DFT results

Formula  Symmetry  experiment  Theory  Calculated Eg [eV]
lithium peroxide  C2/m  LiO (P63/mmc): optical gap 3.0 eV (powder, 295 K, UV/Vis diffuse reflectance)  DFT-HSE06  5.03